Computed values

Task: estimate the rVV10 result for AuC4N3 [Ima2] (remark: doubtful: it relaxed to a cell whose proportions differ from the given one's by over 8%; without LO-TO splitting).
Answer: top zone-centre optical mode 2222 cm-1

Q: What does DFT (PBEsol) give for CaZnSn [P6₃/mmc, hexagonal]?
A: The ρ0λ along c is 42.37 10⁻¹⁶ Ω m².

Q: What does DFT-LDA give for Mg₃GeC₂N₆ [C2/m, monoclinic] (remark: doubtful: the cell and its end members may not have kept one structure)?
A: The mixing energy relative to MgCN₂ and MgGeN₂ in the R3̄m structure is 236.0 meV atom⁻¹.

Task: estimate the r2SCAN meta-GGA result for Cu₂CdSnSSe₃ [Cm, monoclinic].
Answer: E_f -0.5 eV atom⁻¹

Task: estimate the r2SCAN meta-GGA result for KRhSe₂ [R3m, rhombohedral] (biaxial ε∥ = -1.5%, (0001) plane).
Answer: V/N 23 A^3/atom

Task: estimate the MS1 result for ε1-Cu₃Ge [Pmmn, orthorhombic] (biaxial ε∥ = +3%, (010) plane).
Answer: density of states N(E) averaged over approximately EF ± 0.2 eV 0.275 states/eV per atom

Q: What does AM05+U+SOC give for BaMn2Bi2O [P4/mmm]?
A: The density of states N(E) averaged over approximately EF ± 0.4 eV is 0.447 states/eV per atom, the maximum spin magnetic moment on a single atom is 4.172 μ_B and the maximum magnitude of the site-projected orbital moment is 0.011 μ_B.

Q: What does PET-OMat-S (machine-learned potential) give for Hf₂GaN [P6₃/mmc, hexagonal] (+0.5% strain applied along the [11̄00] axis)?
A: The V/N is 16 A^3/atom.

Q: What does DFT-LDA give for zinc-blende AlN (-1% strain applied along the [111] axis)?
A: The V/N is 10 A^3/atom.
Experimentally, unstrained AlN (P63mc) has a volume of 10.43 Å³/atom (diffraction).

Q: What does DFT (PBEsol) give for MgZn₂Se₃ [I4̄m2, tetragonal] (biaxial ε∥ = -3%, (001) plane) (remark: without LO-TO splitting)?
A: The top zone-centre optical mode is 338 cm-1.

Q: What does r2SCAN meta-GGA give for antiperovskite Ni₃ZnC (biaxial ε∥ = -0.8%, (001) plane)?
A: The frequency of the lowest Γ-point optical mode (negative values denote imaginary frequencies) is 145.3 cm-1.

Task: estimate the MS0 result for ZrAg₄ [I4/m, tetragonal].
Answer: V/N 18 A^3/atom

Q: What does DFT (PBEsol) give for ordered Ta₀.₅Nb₀.₅N [Cmc2₁, orthorhombic] (remark: without LO-TO splitting)?
A: The top zone-centre optical mode is 583 cm-1.

Task: estimate the RPA@r2SCAN result for NaLiZrF₆ [P312, trigonal].
Answer: E_f -3.5 eV atom⁻¹

Q: What does PET-OMat-S (machine-learned potential) give for Zr2RuRh [Fm-3m]?
A: The E_f is -0.7 eV atom⁻¹.

Task: estimate the DFT-LDA result for TaPtSi [Pnma].
Answer: density of states N(E) averaged over approximately EF ± 0.4 eV 0.517 states/eV per atom

Q: What does r2SCAN meta-GGA give for WO₂ [Fm3̄m, cubic] (biaxial ε∥ = +1%, (001) plane)?
A: The density of states N(E) averaged over approximately EF ± 0.2 eV is 1.452 states/eV per atom, the average Fermi velocity is 1.868 10⁵ m/s, the isotropically averaged Drude plasma energy is 4.122 eV, the ab-plane unscreened plasma frequency is 3.959 eV, the unscreened plasma frequency along c is 4.431 eV and the direction-averaged resistivity scaling figure of merit (ρ0λ) is 6.250 10⁻¹⁶ Ω m².

Q: What does HSEsol give for Al₃P₂Sb [I4̄m2, tetragonal] (biaxial ε∥ = -1%, (001) plane)?
A: The theoretical Eg is 1.4 eV.

Q: What does DFT (PBEsol) give for CsYBiH [P3m1, trigonal]?
A: The elastic modulus C33 is 14.20 GPa, the elastic modulus C44 is 8.22 GPa, the Hill-averaged Poisson ratio is 0.341, the vL (polycrystal) is 2.181 km/s, the isotropic aggregate VS is 1.072 km/s and the elastic Debye temperature θD is 107.6 K.

Task: estimate the r2SCAN meta-GGA result for Sc₂Si [P4/nmm, tetragonal].
Answer: intrinsic resistivity at 300 K 59 μΩ cm

Q: What does HSE06 hybrid DFT give for K₃Cd₂Cl₇ [I4/mmm, tetragonal] (in the unit cell of Rb₃Cd₂Cl₇)?
A: The theoretical lowest direct band-gap energy E_dir is 4.270 eV.

Q: What does vdW-DF-cx give for Nb [Im-3m] (-1% biaxial strain in the (001) plane)?
A: The V/N is 17 A^3/atom.
Experiment gives unstrained Nb (Im-3m) a volume of 18.07 Å³/atom (diffraction).

Q: What does MACE-MPA-0 (machine-learned potential) give for MnCd₃O₄ [Pmmm, orthorhombic] (remark: not the ground state)?
A: The K0 is 135 GPa.

Q: What does GLLB-SC give for B₄As₃P [P4̄3m, cubic]?
A: The mh* (harmonic average over directions) is 0.256 m0.

Q: What does SevenNet-l3i5 (machine-learned potential) give for Ni₂Cu₃Al₃ [P6̄2m, hexagonal]?
A: The frequency of the lowest Γ-point optical mode (negative values denote imaginary frequencies) is 70.79 cm-1.

Q: What does DFT (PBEsol) give for V4SiTe8 [F-43m]?
A: The V/N is 24 A^3/atom.

Q: What does HSE06 hybrid DFT give for GeSiO4 [P2221]?
A: The volumetric mass density is 2.893 g cm⁻³, the mean NN distance is 1.656 angstrom, the length of lattice vector a is 5.033 angstrom, the unit-cell parameter b is 7.524 angstrom, the lattice constant c is 4.993 angstrom and the ⟨d⟩ from the Ge site to its 4 NNs is 1.731 angstrom.

Q: What does HSE06 hybrid DFT give for SrN₆ [Fddd, orthorhombic] (at 2.5 gigapascals)?
A: The theoretical lowest direct band-gap energy E_dir is 5.092 eV.

Task: estimate the HSE06 hybrid DFT result for ScMgAu₂ [P4/mmm, tetragonal] (remark: without LO-TO splitting).
Answer: top zone-centre optical mode 263 cm-1

Q: What does vdW-DF2 give for SrSnSeO₆ [P312, trigonal]?
A: The elastic modulus C13 is 44.92 GPa, the elastic modulus C33 is 101.4 GPa, the elastic modulus C44 is 39.19 GPa, the Hill-averaged Poisson ratio is 0.285, the vL (polycrystal) is 5.540 km/s and the isotropic aggregate VS is 3.036 km/s.

Task: estimate the DFT-LDA result for Sr2AgCu [R3m].
Answer: density of states N(E) averaged over approximately EF ± 0.2 eV 0.601 states/eV per atom

Q: What does HSE06 hybrid DFT give for CaFe₂Al₃ [P4/mmm, tetragonal]?
A: The K0 is 75 GPa.